Calculated properties

Mn7C3 (Pnma, No. 62) by r2SCAN -> photon-energy span of the hyperbolic band 0.00 eV, chroma C* 1, perceptual lightness L* 76.6, CIE a* -1, color coordinate b* 1, minimum plasma energy over polarizations 1.12 eV
Mg2HgTe3 (Imm2, No. 44) by r²SCAN+rVV10 -> mean atomic volume 34 Å³ per atom
Sr3In (P6_3/m, No. 176), gap: HSE06, wavelength: 365, period: 100, width: 30, height: 150 by PBEsol, with independent particles -> Re(ñ) of the film at 365 nm 1.22, thin-film extinction coefficient (k) at λ = 365 nm 1.99
CuInSnS4 (Imma) by HSE06 -> theoretical minimum direct energy gap 1.49 eV; vs measured: CuInSnS4 (I-4): band gap 1.4 eV (nanostructure, UV-vis absorption)
Y2Zr3Si4 (110) surface (P4_12_12, No. 92) by r2SCAN -> E_surf 1.6 J/m^2
Cs2NaAsBr6 (Fm-3m, No. 225) by HSE06 -> theoretical minimum direct energy gap 3.44 eV
Zr12Tl3Sn (011) surface (Pmmm, No. 47) by r2SCAN -> E_surf 1.6 J/m^2
Y2TeS2 (Immm, No. 71) by Boltzmann equation in r²SCAN -> relative coherence contribution to the lattice thermal conductivity at room temperature (BTE, r2SCAN) 1.77 %, ratio of κL in the most conductive direction to that in the least conductive at room temperature (Boltzmann transport, r²SCAN) 1.56, smallest eigenvalue of the κL tensor at room temperature (r2SCAN-BTE) 3.91 W/mK, mean fractional phonon linewidth at room temperature from r²SCAN Boltzmann transport calculations 3.88 %, BTE-calculated mean phonon thermal conductivity κph at room temperature using the r²SCAN functional 5.34 W/mK
AgGaSeS (010) surface (Cc, No. 9) by r²SCAN+rVV10 -> ionisation energy 6.0 eV
ordered AlSb0.5P0.5 (P-4m2, No. 115) by HSE06 -> theoretical minimum direct energy gap 1.25 eV, theoretical band-gap energy (incl. SOC) 1.07 eV, mass density 3.48 g/cc, formation energy ΔEcp relative to the most competing phases 77 meV per atom
CaGeTe2 (R-3m, No. 166) by r²SCAN+rVV10 -> percentage of the positive CTE contribution offset by negative-Grüneisen modes at room temperature (r2SCAN) 0.00 %, minimum principal CTE α_min at room temperature (r2SCAN) 9.9 ×10⁻⁶ K⁻¹, largest principal value of the r²SCAN thermal expansion tensor at room temperature 31.3 ×10⁻⁶ K⁻¹, lowest axial thermal expansion coefficient α_min at room temperature from r²SCAN with a dispersion correction 9.9 ×10⁻⁶ K⁻¹
ordered Mg0.5Zn0.5O (P3m1, No. 156) by B3LYP (remark: without LO-TO splitting) -> highest phonon wavenumber at q = 0 (without LO–TO splitting) 541 1/cm
Sr2Al (C2/m) by optB86b-vdW -> theoretical electronic band gap 0.0 eV
Ba2Mg6Si3 (P-62m, No. 189) by r2SCAN -> line resistivity at 8 nm linewidth and 300 K (square cross-section, r2SCAN with any spin-orbit coupling correction) 74.6 μΩ cm, electron transport relaxation time τtr at room temperature (Drude model, r2SCAN, incl. any SOC correction) 10.0 fs, ρph(77 K) from Ziman's resistivity formula 16.08 μΩ cm, Drude plasma energy at the r2SCAN level, with any correction for the spin-orbit interaction 2.06 eV, temperature coefficient of the phonon-limited resistivity at room temperature (r2SCAN, with any spin-orbit correction) 0.369 % per K, maximum-to-minimum directional resistivity ratio from r2SCAN with any spin-orbit coupling correction 3.24
rhombohedral LaWN3 by HSE06+D3 -> mean atomic volume 12 Å³ per atom
ZnInAlTe4 (I-4, No. 82) by r2SCAN -> mean atomic volume 33 Å³ per atom
Ti3Co5 (Cmmm, No. 65) by r2SCAN -> magnetic moment per atom 0.6 μB per atom
ScZr2Sb (Cmcm, No. 63) by the Boltzmann equation for a metal (on r²SCAN's electron-phonon coupling, with PBEsol's spin-orbit correction) -> electron MFP at room temperature (r²SCAN, incl. SOC correction if any) 3.0 nm, phonon-limited electrical resistivity at room temperature 76.21 μΩ cm, line resistivity at 8 nm linewidth and 300 K (square cross-section, r2SCAN with any spin-orbit coupling correction) 79.9 μΩ cm, electron transport relaxation time τtr at room temperature (Drude model, r2SCAN, incl. any SOC correction) 9.4 fs, maximum-to-minimum directional resistivity ratio from r2SCAN with any spin-orbit coupling correction 1.62, electrical resistivity due to phonon scattering at room temperature in the direction of highest conductivity (r²SCAN plus any spin-orbit coupling correction) 63.57 μΩ cm
Nd2RhAg (100) surface (P2_1/m, No. 11) by r2SCAN -> E_surf 0.8 J/m^2
1T-GeTe2 by r²SCAN+rVV10 -> enthalpy of formation 0.1 eV per atom
LaGeSb (Cmcm, No. 63) by r2SCAN -> electron-phonon resistivity at 300 K 22 μΩ cm
V2SiO4 (Fd-3m) by r²SCAN+U with the gap of HSE06, with independent particles -> thin-film extinction coefficient (k) at λ = 248 nm 0.53, Re(ñ) of the film at 248 nm 2.21
Lu2RuCu3Si4 (Pma2), no spin by r2SCAN -> mass density 8.17 g/cc, atomisation energy per atom 5.18 eV per atom, density of states at the Fermi level 0.289 per eV per atom
orthorhombic BiFeO3 by HSE06 -> theoretical electronic band gap 2.9 eV